compound, space group, system, theory, result, measured
YLu2Hg3, P4/mmm, -, SevenNet-l3i5 (machine-learned potential), formation energy -0.48 eV/atom, -
BaSrScTiO6, F-43m, -, AM05, density of states within about 0.2 eV of the Fermi level 0.591 states/eV per atom, -
C8H10N2O6, P1, under 4.5 GPa, GW (G₀W₀@HSE06), calculated smallest direct gap 5.479 eV, -
BaSrCa2Zn4Ge4, C2/m, -, r²SCAN, density 4.987 g/cm³; mean distance to the nearest neighbour 2.756 Å; lattice constant a 19.17 Å; lattice constant b 4.324 Å; lattice constant c 7.480 Å; β of the conventional cell 112.9 °, -
Nb3Ru, Pm-3n, +0.5% [111] uniaxial strain, r²SCAN, "density of states within about 0.2 eV of the Fermi level 0.668 states/eV per atom; energy relative to the unstrained cell 0.213 meV/atom; uniaxial stress, positive in tension 0.801 GPa", -
Lu2Si2S7, C2/m, -, r²SCAN, formation energy -1.32 eV/atom, -
C8H6I4, P-1, under 4.5 GPa, r²SCAN+D3(BJ), lowest optical phonon at the zone centre (negative if imaginary) 37.33 cm⁻¹, -
Pt2Ni, Immm, in the ferromagnetic phase, WC, net magnetic moment 0.45 μB/atom, -
Ti2NbGe2, P4/mbm, -, GGA-PBEsol, volume 15.8 Å³/atom, -
Al6Se5S, P3m1, at 1.5 GPa, PBEsol+D3(BJ), hole mass (harmonic mean over directions) 0.424 m_e, -
Pb4GeS2Se3, R-3m, -, HSE06, density 7.463 g/cm³; mean distance to the nearest neighbour 2.957 Å; lattice constant a 4.223 Å; lattice constant c 51.98 Å; mean distance from the Ge site to its 6 nearest neighbours 2.871 Å, -
Ta2MoSe4Te2, P3m1, -, HSE12s+SOC, calculated band gap 0.00 eV, -
silver indium telluride, Pmn21, -, r²SCAN, volume 34.3 Å³/atom, AgInTe2 (I-42d): volume 33.02 Å³/atom (diffraction)
plutonium(III) oxysulfide, P-3m1, "uniaxial ε_[0001] = +2.4%, ε⊥ = 0", PBEsol+U+SOC, "largest spin moment on one atom 4.752 μB; largest orbital moment on one atom, in size 1.717 μB", -
Ti3MoCo2Si3, Amm2, -2% biaxial strain in the (001) plane, HSEsol+SOC, calculated band gap 0.00 eV, -
Pu2Pt2Sn, P4/mbm, -, GGA-PBEsol, formation energy -0.88 eV/atom, -